Simulation summary

HSE06 gives LaCuS2 in P21/c a theoretical band gap of 2.18 eV. r2SCAN predicts that Ti6CaO13 in P-1 has a theoretical band gap of 3.34 eV. r2SCAN gives IrCa2H5 in I4mm a theoretical band gap of 1.04 eV. r2SCAN predicts that Cs2Cd3Te4 in Ibam has a theoretical band gap of 2.18 eV. In experiments on it, the band gap is 2.45 eV (single crystal, direct, undoped). DD-r2SCANH gives beta-trilithium nitride a theoretical band gap of 3.06 eV. When Li3N (hexagonal alpha-Li3N, P6/mmm) is measured, the band gap is 2.18 eV (single crystal, optical measurement). HSE06 predicts that KAsF6 (potassium hexafluoroarsenate(V)) in R-3 has a theoretical band gap of 8.49 eV. HSE06 predicts that Fe2ZnRb2S4 in P4_2/nnm has a theoretical band gap of 2.52 eV. HSE06 predicts that Na2S2O6 in P321 has a theoretical band gap of 7.06 eV.